Simulation summary

Q: What does PBE give for SrSnO$_{3}$ (strontium tin oxide) [Imma]?
A: The volume per atom is 13.8 Å3/atom.
Measurements on SrSnO3 (Pnma) find a volume of 13.13 Å³/atom (diffraction).

Q: What does PET-MAD-S 1.6 (machine-learned potential) give for wurtzite InSb [P63mc]?
A: The volume per atom is 35.0 Å3/atom.
In experiments on InSb (F-43m), the volume is 34.12 Å³/atom (diffraction).

Task: estimate the r2SCAN result for Mg$_{2}$SSe [P-4m2].
Answer: volume per atom 24.3 Å3/atom

Q: What does PBEsol give for intermetallic PdLiAl$_{4}$ [R-3m] (at 7.5 GPa)?
A: The volume per atom is 15.8 Å3/atom.

Q: What does PBEsol give for Ba$_{2}$SnTiO$_{6}$ (barium tin titanium oxide) [Amm2]?
A: The volume per atom is 13.5 Å3/atom.

Q: What does PBE give for Sr$_{2}$ZrFeO$_{6}$ (strontium zirconium iron oxide) [Fm-3m] (-0.8% axial strain in the [110] direction)?
A: The volume per atom is 12.4 Å3/atom.

Q: What does PBE give for CaMgNH [Imma]?
A: The volume per atom is 13.7 Å3/atom.

Q: What does r2SCAN give for Bi$_{2}$FeAlO$_{6}$ (bismuth iron aluminum oxide) [R3] (under biaxial strain of +3% in the (0001) plane) (remark: not the ground state)?
A: The volume per atom is 12.4 Å3/atom.

Task: estimate the CHGNet 0.3.0 (machine-learned potential) result for Ti$_{4}$AlN$_{3}$ (titanium aluminum nitride) [P6$_{3}$/mmc] (under biaxial strain of +0.8% in the (0001) plane).
Answer: volume per atom 11.5 Å3/atom
As measured, unstrained Ti4AlN3 (P63/mmc) has a volume of 11.33 Å³/atom (diffraction).

Q: What does PBEsol give for ThNi$_{2}$Ge$_{2}$ (thorium nickel germanide) [P4/nmm]?
A: The volume per atom is 16.2 Å3/atom.

Q: What does PBEsol give for KSc$_{2}$AgO$_{4}$ (potassium scandium silver oxide) [C2/m] (+1.5% axial strain in the [100] direction)?
A: The volume per atom is 13.2 Å3/atom.

Q: What does PBE give for CTi$_{3}$O$_{8}$ [P3m1]?
A: The volume per atom is 20.2 Å3/atom.

Q: What does r²SCAN+rVV10 give for Pb2SSe [R-3m]?
A: The volume per atom is 27.5 Å3/atom.

Q: What does PBE give for intermetallic Ag$_{3}$CuIn$_{8}$ [C222] (-0.8% axial strain in the [100] direction)?
A: The volume per atom is 22.6 Å3/atom.

Q: What does PBEsol give for ZnTi$_{4}$GeC$_{2}$ [P-6m2]?
A: The volume per atom is 13.2 Å3/atom.

Task: estimate the PBE result for W$_{2}$MoSi$_{6}$ (tungsten molybdenum silicide) [C222].
Answer: volume per atom 13.6 Å3/atom